{"formula": "CdHg3SeTe3", "sg": "Amm2", "case": "neutral Se vacancy, 32-atom cell", "xc": "DFT-HSE06", "computed widest gap near the Fermi level [eV]": 0.728, "computed gap between filled and empty levels [eV]": 0.728}
{"formula": "SrCuTeF", "sg": "P4/nmm", "xc": "DD-RSH-CAM", "computed widest gap near the Fermi level [eV]": 3.293, "computed gap between filled and empty levels [eV]": 3.293}
{"formula": "chalcopyrite-type zinc germanium diphosphide", "experiment": "band gap 2.0 eV (single crystal, absorption edge and electroreflectance)", "xc": "DFT-HSE06", "computed widest gap near the Fermi level [eV]": 1.898, "computed gap between filled and empty levels [eV]": 1.898}
{"formula": "stannite copper cadmium tin selenide", "experiment": "band gap 0.94 eV (stannite, 300 K, direct, average or recommended value)", "xc": "DFT-HSE06", "computed widest gap near the Fermi level [eV]": 0.698, "computed gap between filled and empty levels [eV]": 0.698}
{"formula": "Ga7P6As", "sg": "R3m", "case": "neutral P on the Ga site (site 2 of 7), cell size N_atoms = 42", "xc": "DFT-HSE06", "computed widest gap near the Fermi level [eV]": 0.594, "computed gap between filled and empty levels [eV]": 0.463}
{"formula": "rhombohedral Ba2BiTaO6", "experiment": "Ba2BiTaO6 (R-3): band gap 3.2 eV (film, 40 nm, optical absorption)", "xc": "PBEsol+U+SOC", "computed widest gap near the Fermi level [eV]": 2.030, "computed gap between filled and empty levels [eV]": 2.030}
{"formula": "kesterite Cu2ZnGeS4", "sg": "I-4", "case": "Pb substituting for Zn, 1 in 5", "experiment": "undoped Cu2ZnGeS4 (I-4): band gap 2.25 eV (single crystal, spectroscopic ellipsometry at room temperature)", "xc": "GW (G₀W₀@r²SCAN)", "remark": "doubtful: the step to a band edge, which was taken from another method's bands, may not hold here", "computed widest gap near the Fermi level [eV]": 1.399, "computed gap between filled and empty levels [eV]": 1.399}
{"formula": "Ga6AlP2As5", "sg": "Cm", "case": "Si incorporated on the Ga sublattice (site 6 of 6), substitution level 1/12", "xc": "DFT (LDA)", "computed widest gap near the Fermi level [eV]": 0.683, "computed gap between filled and empty levels [eV]": 0.000}
{"formula": "BeCdZn2S4", "sg": "Cm", "xc": "r²SCAN+rVV10", "computed widest gap near the Fermi level [eV]": 2.485, "computed gap between filled and empty levels [eV]": 2.485}
{"formula": "Na3Ca3AlP4", "sg": "P6_3mc", "case": "neutral P on the Al site, cell size N_atoms = 44", "xc": "DFT (LDA)", "computed widest gap near the Fermi level [eV]": 0.211, "computed gap between filled and empty levels [eV]": 0.147}
{"formula": "SnSi15", "sg": "Pmm2", "case": "As incorporated on the Si sublattice (site 2 of 11), substitution level 1/30", "xc": "DFT-r2SCAN", "computed widest gap near the Fermi level [eV]": 0.278, "computed gap between filled and empty levels [eV]": 0.000}
{"formula": "monoclinic Gd2O3", "sg": "C2/m", "case": "H substituting for O (site 3 of 5), 1 in 18", "experiment": "Gd2O3 (C2/m): optical gap 5.1 eV (roughly, at an unstated temperature, by electron energy-loss spectroscopy, on a thinned polycrystal)", "xc": "DFT-PBEsol", "computed widest gap near the Fermi level [eV]": 2.704, "computed gap between filled and empty levels [eV]": 0.173}
{"formula": "Rb4In2S5", "sg": "P-1", "case": "N incorporated on the S sublattice (site 3 of 5), N doping level: 5%", "xc": "PBEsol+D3(BJ)", "remark": "doubtful", "computed widest gap near the Fermi level [eV]": 1.275}
{"formula": "Sn2Ge3Si7", "sg": "Pm", "case": "neutral Si-on-Sn antisite (next to 4 Si), 24-atom cell", "xc": "DFT-PBEsol", "computed widest gap near the Fermi level [eV]": 0.278, "computed gap between filled and empty levels [eV]": 0.278}
{"formula": "CaPdO3", "sg": "P6_322", "case": "Na incorporated on the Ca sublattice, substitution level 1/6", "xc": "DFT (LDA)", "computed widest gap near the Fermi level [eV]": 1.557, "computed gap between filled and empty levels [eV]": 0.000}
{"formula": "Ga5Al3Se4S4", "sg": "P3m1", "xc": "rVV10", "computed widest gap near the Fermi level [eV]": 0.721, "computed gap between filled and empty levels [eV]": 0.721}
{"formula": "La2ZnO4", "sg": "C2/m", "case": "S incorporated on the O sublattice (site 4 of 4), S doping level: 2.5%", "xc": "r²SCAN+D4", "computed widest gap near the Fermi level [eV]": 3.356, "computed gap between filled and empty levels [eV]": 3.356}
{"formula": "perovskite lanthanum yttriate", "case": "As incorporated on the O sublattice (4-fold site), substitution level 1/24", "xc": "DFT-HSE06", "computed widest gap near the Fermi level [eV]": 2.723, "computed gap between filled and empty levels [eV]": 1.188, "net spin moment of the cell [μB]": 1, "largest spin moment on one atom [μB]": 0.491}
{"formula": "BaUSi2O8", "sg": "Cmcm", "case": "neutral H at an interstitial site, cell size N_atoms = 24", "xc": "DFT-r2SCAN", "computed widest gap near the Fermi level [eV]": 2.279, "computed gap between filled and empty levels [eV]": 2.279}
{"formula": "Mg7BiTe8", "sg": "P-4m2", "case": "far pair", "xc": "PBE0", "computed widest gap near the Fermi level [eV]": 1.366, "net spin moment of the cell [μB]": 2, "largest spin moment on one atom [μB]": 0.243}
{"formula": "Rb2ThCl2I4", "sg": "C2/m", "case": "neutral Cl vacancy, 36-atom cell", "xc": "DSH", "computed widest gap near the Fermi level [eV]": 3.638, "net spin moment of the cell [μB]": 1, "largest spin moment on one atom [μB]": 0.305}
{"formula": "MgCdHgS3", "sg": "Cm", "case": "neutral Cd on the Mg site (site 2 of 2), cell size N_atoms = 24", "xc": "HISS", "computed widest gap near the Fermi level [eV]": 2.346, "computed gap between filled and empty levels [eV]": 2.346}
{"formula": "Ruddlesden–Popper Sr3Ti2O7", "sg": "I4/mmm", "experiment": "band gap 3.2 eV (layered perovskite)", "xc": "r²SCAN+rVV10", "computed widest gap near the Fermi level [eV]": 2.334, "computed gap between filled and empty levels [eV]": 2.334}
{"formula": "pyrochlore lanthanum stannate", "case": "Si incorporated on the O sublattice (next to 2 Sn), substitution level 1/28", "experiment": "undoped La2Sn2O7 (cubic, Fd-3m): optical gap 3.93 eV (hydrothermal powder, 13 nm crystallites, from absorption edge, UV-vis diffuse reflectance)", "xc": "DD-RSH-CAM", "computed widest gap near the Fermi level [eV]": 2.626, "computed gap between filled and empty levels [eV]": 2.626}
{"formula": "Zn8S5Se3", "sg": "R3m", "case": "neutral Se vacancy (site 3 of 3), cell size N_atoms = 48", "xc": "MN15", "computed widest gap near the Fermi level [eV]": 3.744, "computed gap between filled and empty levels [eV]": 3.744}
{"formula": "potassium dioxodithiomolybdate (K2MoO2S2)", "sg": "C2/c", "case": "neutral Mo self-interstitial, cell size N_atoms = 28", "xc": "DD-RSH-CAM", "computed widest gap near the Fermi level [eV]": 3.212, "computed gap between filled and empty levels [eV]": 3.212, "net spin moment of the cell [μB]": 2, "largest spin moment on one atom [μB]": 1.309}
{"formula": "Cs2TaSBr5", "sg": "I4mm", "case": "I incorporated on the Br sublattice (site 2 of 2), substitution level 1/20", "xc": "DFT-HSE06", "computed widest gap near the Fermi level [eV]": 2.692, "computed gap between filled and empty levels [eV]": 2.692}
{"formula": "fergusonite yttrium orthoniobate", "sg": "C2/c", "case": "Lu incorporated on the Y sublattice, substitution level 1/4", "experiment": "undoped YNbO4 (C2/c): band gap 4.4 eV (transmittance)", "xc": "r²SCANh", "computed widest gap near the Fermi level [eV]": 4.965, "computed gap between filled and empty levels [eV]": 4.965}
{"formula": "wurtzite BeO", "sg": "P63mc", "case": "Se substituting for Be, 1 in 36", "experiment": "undoped BeO (wurtzite, P63mc): band gap 10.5 eV (approximate value)", "xc": "DFT-HSE06", "remark": "doubtful: the cell isn't fully relaxed", "computed widest gap near the Fermi level [eV]": 3.371, "computed gap between filled and empty levels [eV]": 3.371}
{"formula": "MgV2O5", "sg": "Cmcm", "xc": "DD-r²SCANH", "computed widest gap near the Fermi level [eV]": 4.161, "computed gap between filled and empty levels [eV]": 4.161, "largest spin moment on one atom [μB]": 0.803}
{"formula": "stannite-type copper zinc tin sulphide", "case": "W incorporated on the Cu sublattice, substitution level 1/8", "xc": "DFT-HSE06", "computed widest gap near the Fermi level [eV]": 0.252, "computed gap between filled and empty levels [eV]": 0.000}
{"formula": "In6GaN7", "sg": "Imm2", "xc": "B3LYP", "computed widest gap near the Fermi level [eV]": 1.092, "computed gap between filled and empty levels [eV]": 1.092}